First-principles data

## Heusler Co<sub>2</sub>FeGe (space group #225)
DFT-PBE results
magnetic moment per atom: 1.41 Bohr magnetons per atom
experiment: saturation moment per atom 1.385 μB (full-Heusler)

## Bi2Mo2O9 (space group P21/c)
RPBE results
highest zone-center phonon frequency with LO-TO splitting: 917 cm^-1